crystal, space group, system, functional, remark, result, experiment
ZnTe grown at 1000 °C (anion share 1) with Li at a doping level of 10^20.5 cm⁻³, -, -, HSE (33% exact exchange) defect energies in mass action, "in holes, at the solubility limit", log10 of the doping limit per cubic centimeter 19.73, -
KYTe2, R-3m, -, r²SCAN+rVV10, -, net magnetization 0.00 Bohr magnetons per atom, -
Ni2Al2Si, P3m1, -, DFT-r2SCAN, -, formation energy from the elements -0.60 eV per atom, -
SmPd2Au3, R3m, -, DFT (LDA), -, formation energy from the elements -0.56 eV per atom, -
RbAuS, Cmcm, -, r²SCAN+rVV10, -, formation energy from the elements -0.85 eV per atom, -
ThIrSi, I4_1md, -, DFT-r2SCAN, -, net magnetization 0.00 Bohr magnetons per atom, -
CoPt4CuAl2, Amm2, -, DFT-PBEsol, -, mass per unit volume 14.67 g/cm3; DOS(EF) 0.42 per eV per atom, -
Y2Ni6In, I4_1/amd, "(001) facet, another termination, nonmagnetic calculation", DFT-r2SCAN, -, surface energy 1.67 J/m^2, -
−1% strained Si(111) with a mixed 2:1 H/SiH3 termination, -, -, DFT-PBEsol, counted from the hydrogen-terminated face, induced surface stress 0.0615 N/m, -
Hg4SiO4, I41/a, start: r²SCAN, GW (G0W0@r²SCAN), -, theoretical band gap Eg 2.32 eV, -
calcium zirconium oxide, R-3, -, r²SCAN+rVV10, -, V/N 13.5 Å3/atom, CaZrO3 (Pm-3m): volume 12.99 Å³/atom (diffraction)
WCrB6, R3m, (0001) facet, DFT-r2SCAN, -, surface energy 3.57 J/m^2, -